DFT results

Formula, Space group, Case, Theory, Remark, Result, measured
Al3PAs2, "I-4m2, tetragonal", "-2.25% strain along the [100] axis, no transverse cell relaxation", GGA-PBE, -, total (electronic + ionic) dielectric constant 11.0, -
Pb2CdCl6, "I4/mmm, tetragonal", -, LDA, -, reciprocal of the direction-averaged inverse hole effective mass 0.757 m0, -
HfN, "P63/mmc, hexagonal", ε_biax = +1% in the (0001) plane, PW91, doubtful: it includes the strain energy of another functional's geometry, E(ε) − E(0) -3.971 meV/atom, -
wurtzite InN, "P63mc, hexagonal", -, r2SCANh, -, "calculated direct gap Eg,dir 0.685 eV", "band gap 0.7 eV (300 K, direct)"
Zn3S2Se, "I-4m2, tetragonal", ε_biax = -1.5% in the (001) plane, HSE06@PBE, -, "calculated direct gap Eg,dir 2.857 eV", -
Pb2FeNbO6, "P4/mmm, tetragonal", under uniaxial strain of -0.8% in the [001] direction, LDA, -, calculated energy gap 0.00 eV, "unstrained PbFe0.5Nb0.5O3 (perovskite, Cm): band gap 2.67 eV (ceramic)"
B1 KH, -, -, GGA-PBE, -, total (electronic + ionic) dielectric constant 8.3, -
KBe2BO3F2, "R32, rhombohedral", initial structure: C2, PBE+D3, -, V/N 12.0 Å3/atom, volume 11.78 Å³/atom (diffraction)
Ba2CaWO6, "I4/m, tetragonal", -, r²SCAN, -, cell parameter a 5.937 Å; unit-cell parameter c 8.464 Å; density 6.619 g/cc; mean nearest-neighbor separation 2.144 Å; minimum first-shell coordination distance d_min of Ca 2.298 Å; maximum distance from Ca to its first-shell neighbors 2.298 Å, "a = 5.937, c = 8.402 Å (diffraction)"
Y2Sc2InN5, "I4mm, tetragonal", "(001) plane strained biaxially by +2%, remaining dimensions unchanged", GGA-PBEsol, -, mean nearest-neighbor separation 2.277 Å; minimum first-shell coordination distance d_min of N 2.214 Å; maximum distance from N to its first-shell neighbors 2.532 Å, -
NaLiAl2S4, "C2221, orthorhombic", -, GGA-PBEsol, -, bulk modulus 35 GPa, -
Hf2AgIn, P4mm, -, r2SCAN+SOC, doubtful: it includes the strain energy of another functional's geometry, formation energy per atom -0.11 eV atom⁻¹, -
WAlN2, "P3m1, trigonal", ε_biax = -1.2% in the (0001) plane, r²SCAN, -, V/N 10.9 Å3/atom, -
MgZn3O4, "Pmm2, orthorhombic", under uniaxial strain of -1.6% in the [100] direction, GGA-PBEsol, doubtful, reciprocal of the direction-averaged inverse hole effective mass 0.596 m0, -
WMoN2, "Imm2, orthorhombic", -, GGA-PBEsol, -, V/N 9.9 Å3/atom, -
FeMn2CSn, P4/mmm, at 2 GPa, r²SCAN, doubtful, V/N 13.1 Å3/atom, -